Cu3VO4 (copper(I) vanadate) (space group #15) | HSE06 hybrid DFT | calculated minimum direct band gap: 1.58 eV; vs lab value: Cu3VO4 (I-42m): optical gap = 1.17 eV (roughly, at an unstated temperature, by diffuse reflectance, on a powder)
Lu2Mo3O12 (lutetium molybdate) (space group #60) | HSE06 hybrid DFT | calculated minimum direct band gap: 5.55 eV | calculated SOC-corrected band gap: 5.49 eV
NaTeOF5 (sodium teflate) (space group #2) | HSE06 hybrid DFT | calculated minimum direct band gap: 4.34 eV | calculated SOC-corrected band gap: 4.34 eV
Cd2B2O5 (cadmium pyroborate) (space group #2) | HSE06 hybrid DFT | calculated minimum direct band gap: 4.38 eV | calculated SOC-corrected band gap: 4.35 eV
HgCd2ZnO4 (space group I-4) | HSE06 hybrid DFT | calculated minimum direct band gap: 0.63 eV | calculated SOC-corrected band gap: 0.59 eV
monoclinic HfO2 (space group P21/c) | HSE06 hybrid DFT | calculated minimum direct band gap: 5.77 eV | calculated SOC-corrected band gap: 5.69 eV; vs lab value: smallest direct gap = 5.61 eV (monoclinic, powder, 300 K, diffuse reflectance), band gap = 5.7 eV (monoclinic)
Au1 F6 Sb1 (space group #2) | HSE06 hybrid DFT | calculated minimum direct band gap: 3.05 eV
B4 O8 Si1 (space group #82) | HSE06 hybrid DFT | calculated minimum direct band gap: 7.67 eV | ρ_calc: 1.38 g/cm³ | E_hull (compound itself excluded from the hull): 21 meV per atom
Bi3O2S2I (space group P4nc) | HSE06 hybrid DFT | calculated minimum direct band gap: 1.77 eV
calciolangbeinite (K2Ca2(SO4)3) (space group #19) | HSE06 hybrid DFT | calculated minimum direct band gap: 7.64 eV
Ca1 Lu2 O4 (space group #63) | HSE06 hybrid DFT | calculated minimum direct band gap: 4.97 eV
Al1 Ga1 Gd1 Lu1 O6 (space group #4) | HSE06 hybrid DFT | calculated minimum direct band gap: 6.71 eV | ρ_calc: 8.25 g/cm³ | E_hull (compound itself excluded from the hull): 41 meV per atom